Calculations on monoclinic Mg3 O4 V1 (P2/c, no. 13) with r2SCAN+U yield a modulus of rigidity (G) of 127 GPa and a Young's modulus E of 306 GPa.
With DFT (r2SCAN), we obtain for tetragonal Nb8 V1 (I4/mmm, no. 139) a modulus of rigidity (G) of 25 GPa and a Young's modulus E of 70 GPa.
Calculations on monoclinic Ni1 O6 Sb2 Tc1 (C2/c, no. 15) with r2SCAN+U yield a modulus of rigidity (G) of 56 GPa and a Young's modulus E of 140 GPa.
With DFT (r2SCAN), we obtain for hexagonal Al3 Ge2 Ni1 Y3 (P-62m, no. 189) a modulus of rigidity (G) of 63 GPa and a Young's modulus E of 153 GPa.
Calculations on orthorhombic Cd1 Mg1 S1 Se1 (Pca2_1, no. 29) with DFT (r2SCAN) yield a modulus of rigidity (G) of 18 GPa and a Young's modulus E of 47 GPa.
Calculations on orthorhombic B4 Mo1 Y1 (Pbam, no. 55) with DFT (r2SCAN) yield a modulus of rigidity (G) of 200 GPa and a Young's modulus E of 460 GPa.
With r2SCAN+U, we obtain for LiCoAsO4 (Pnma) a modulus of rigidity (G) of 48 GPa and a Young's modulus E of 123 GPa.
With DFT (r2SCAN), we obtain for MnFeAl2 (P4/mmm) a modulus of rigidity (G) of 77 GPa and a Young's modulus E of 189 GPa.
Calculations on hexagonal ordered Hf0.5Zr0.5 (P-6m2, no. 187) with DFT (r2SCAN) yield a modulus of rigidity (G) of 62 GPa and a Young's modulus E of 155 GPa.
Calculations on LuFe4Al8 (I4/mmm) with DFT (r2SCAN) yield a modulus of rigidity (G) of 91 GPa and a Young's modulus E of 218 GPa.
Calculations on orthorhombic Ag2 As1 Se3 (Imm2, no. 44) with r2SCAN+rVV10 yield a modulus of rigidity (G) of 7 GPa and a Young's modulus E of 20 GPa.
Calculations on orthorhombic Ge1 Sc4 Te3 (Cmmm, no. 65) with DFT (r2SCAN) yield a modulus of rigidity (G) of 43 GPa and a Young's modulus E of 106 GPa.
Calculations on cubic Be3 Cd1 Te4 (P-43m, no. 215) with DFT (r2SCAN) yield a modulus of rigidity (G) of 29 GPa and a Young's modulus E of 74 GPa.
With DFT (r2SCAN), we obtain for tetragonal Cu4 Y1 Zn2 (I4/mmm, no. 139) a modulus of rigidity (G) of 42 GPa and a Young's modulus E of 111 GPa.
Calculations on orthorhombic Rh2 Ti1 (Cmmm, no. 65) with DFT (r2SCAN) yield a modulus of rigidity (G) of 96 GPa and a Young's modulus E of 253 GPa.
Calculations on tetragonal Hf1 Mo1 N1 (P4/nmm, no. 129) with DFT (r2SCAN) yield a modulus of rigidity (G) of 157 GPa and a Young's modulus E of 395 GPa.
With r2SCAN+U, we obtain for orthorhombic Ni2 O4 Si1 (Pnma, no. 62) a modulus of rigidity (G) of 81 GPa and a Young's modulus E of 208 GPa. Measurements on it find a shear modulus of 79.5 GPa (Brillouin spectroscopy).
Calculations on cubic Co3 Mn1 (Fm-3m, no. 225) with DFT (r2SCAN) yield a modulus of rigidity (G) of 103 GPa and a Young's modulus E of 260 GPa.
With DFT (r2SCAN), we obtain for cubic ordered Mg0.125Zn0.875Se (F-43m, no. 216) a modulus of rigidity (G) of 28 GPa and a Young's modulus E of 72 GPa.
With DFT (r2SCAN), we obtain for monoclinic N2 O3 Zr8 (C2/m, no. 12) a modulus of rigidity (G) of 104 GPa and a Young's modulus E of 262 GPa.
Calculations on monoclinic P1 Sb1 Sn1 Zn1 (Cc, no. 9) with r2SCAN+rVV10 yield a modulus of rigidity (G) of 34 GPa and a Young's modulus E of 87 GPa.
With DFT (r2SCAN), we obtain for trigonal ordered Mg1.5Zn0.5Au (P-3m1, no. 164) a modulus of rigidity (G) of 29 GPa and a Young's modulus E of 77 GPa.
Calculations on orthorhombic C1 Nb3 Si1 (Cmcm, no. 63) with r2SCAN+rVV10 yield a modulus of rigidity (G) of 127 GPa and a Young's modulus E of 322 GPa.
Calculations on monoclinic Mg3 O6 W1 (P2_1/c, no. 14) with DFT (r2SCAN) yield a modulus of rigidity (G) of 89 GPa and a Young's modulus E of 225 GPa.